According to PET-OMat-S (machine-learned potential), Al4Sb3N in No. 215 (remark: without LO-TO splitting) has an ω_max(Γ) of 452 cm^-1.
According to r²SCAN, ordered InP0.5As0.25Sb0.25 in No. 38 (remark: without LO-TO splitting) has an ω_max(Γ) of 300 cm^-1.
According to GGA-PBEsol, YSc in No. 187 (-1.2% equibiaxial strain in (0001)) (remark: without LO-TO splitting) has an ω_max(Γ) of 187 cm^-1.
According to LDA, ordered Zr0.5Ti0.5N in No. 187 (+1.5% equibiaxial strain in (0001)) (remark: without LO-TO splitting) has an ω_max(Γ) of 694 cm^-1.
At the PET-OMat-S (machine-learned potential) level, PtCuAl2 in No. 123 (remark: without LO-TO splitting) shows an ω_max(Γ) of 365 cm^-1.
At the PET-MAD-S 1.6 (machine-learned potential) level, PdS in P63/mmc (remark: without LO-TO splitting) shows an ω_max(Γ) of 242 cm^-1. As measured, PdS (tetragonal PdS, P42/m) has a highest zone-centre phonon of 400.1 cm⁻¹ (ceramic, 10 K, Raman scattering).
According to GGA-PBE, AgCoO2 (silver cobalt oxide) in No. 166 (+4.5% [0001]/[11-20] shear strain) (remark: without LO-TO splitting) has an ω_max(Γ) of 610 cm^-1.
At the LDA level, CdCl2 (cadmium chloride) in No. 166 (+1.5% [0001]/[1-100] shear strain) (remark: without LO-TO splitting) shows an ω_max(Γ) of 240 cm^-1.
According to GFN1-xTB (tight binding), Ti4MoN3 in P63/mmc (remark: without LO-TO splitting) has an ω_max(Γ) of 432 cm^-1.
At the GGA-PBEsol level, Na2InScO4 in P-3m1 (remark: without LO-TO splitting) shows an ω_max(Γ) of 611 cm^-1.
According to PET-OMat-S (machine-learned potential), Be3ZnSSe3 in No. 160 (remark: without LO-TO splitting) has an ω_max(Γ) of 553 cm^-1.
At the GGA-PBEsol level, a sheet of WTe2 (remark: without LO-TO splitting) shows an ω_max(Γ) of 247 cm^-1.
At the PET-MAD-S 1.6 (machine-learned potential) level, AuZn2 in I4/mmm (+2.25% uniaxial strain along [110], other dimensions held) (remark: without LO-TO splitting) shows an ω_max(Γ) of 166 cm^-1.
At the EAM (force field) level, NiAgPt2 in No. 166 (remark: without LO-TO splitting) shows an ω_max(Γ) of 253 cm^-1.
At the SevenNet-0 (machine-learned potential) level, CaMgGe in No. 216 (remark: without LO-TO splitting) shows an ω_max(Γ) of 209 cm^-1.
According to PET-OMAD-S (machine-learned potential), ordered In0.5Ga0.5Te in No. 140 (uniaxial [001] strain of +2.4%) (remark: without LO-TO splitting) has an ω_max(Γ) of 207 cm^-1.
At the MACE-MPA-0 (machine-learned potential) level, Ni5CuSb2 in No. 38 (remark: without LO-TO splitting) shows an ω_max(Γ) of 214 cm^-1.
At the PET-OMat-S (machine-learned potential) level, SnSi2CGe2 in No. 156 (remark: without LO-TO splitting) shows an ω_max(Γ) of 722 cm^-1.
At the GGA-PBE level, ordered Sr0.5Ca0.5ZrO3 in No. 65 (remark: without LO-TO splitting) shows an ω_max(Γ) of 735 cm^-1.
According to GGA-PBE, ScNi2 in No. 227 (remark: without LO-TO splitting) has an ω_max(Γ) of 320 cm^-1.
At the MACE-MPA-0 (machine-learned potential) level, a freestanding sheet of C (carbon) (remark: without LO-TO splitting) shows an ω_max(Γ) of 1225 cm^-1.
According to PET-OMAD-S (machine-learned potential), rock-salt niobium carbide in No. 225 (remark: without LO-TO splitting) has an ω_max(Γ) of 521 cm^-1. Experimentally, it has a zone-centre TO phonon of 17 THz (zone-centre optical mode, TO and LO not distinguished).
According to MACE-MPA-0 (machine-learned potential), ordered Sr0.5Ca0.5HfO3 in No. 121 (remark: without LO-TO splitting) has an ω_max(Γ) of 799 cm^-1.
According to revPBE, TlAlAs2 in No. 123 (under 3 GPa pressure) (remark: without LO-TO splitting) has an ω_max(Γ) of 221 cm^-1.
According to GGA-PBEsol, a freestanding sheet of GeBiSbS4 (remark: without LO-TO splitting) has an ω_max(Γ) of 281 cm^-1.
According to MACE-MPA-0 (machine-learned potential), ordered Mg2Sn0.5Si0.5O4 in No. 216 (remark: without LO-TO splitting) has an ω_max(Γ) of 755 cm^-1.
According to r²SCAN, ZnSnSb2 in I-42d (at 1 GPa) (remark: without LO-TO splitting) has an ω_max(Γ) of 207 cm^-1.
According to MACE-MPA-0 (machine-learned potential), BeCd3O4 in No. 8 (remark: without LO-TO splitting) has an ω_max(Γ) of 690 cm^-1.
According to GFN1-xTB (tight binding), ordered Sn0.75Ge0.25 in No. 115 (-1.6% equibiaxial strain in (001)) (remark: without LO-TO splitting) has an ω_max(Γ) of 226 cm^-1.
At the PET-OMAD-S (machine-learned potential) level, Zr3CN2 in No. 164 (remark: without LO-TO splitting) shows an ω_max(Γ) of 594 cm^-1.
At the SevenNet-0 (machine-learned potential) level, Sr2Mn2ZnPb3 in No. 107 (remark: without LO-TO splitting) shows an ω_max(Γ) of 192 cm^-1.
At the MACE-MPA-0 (machine-learned potential) level, Ag2HgTiO4 in P-3m1 (remark: without LO-TO splitting) shows an ω_max(Γ) of 530 cm^-1.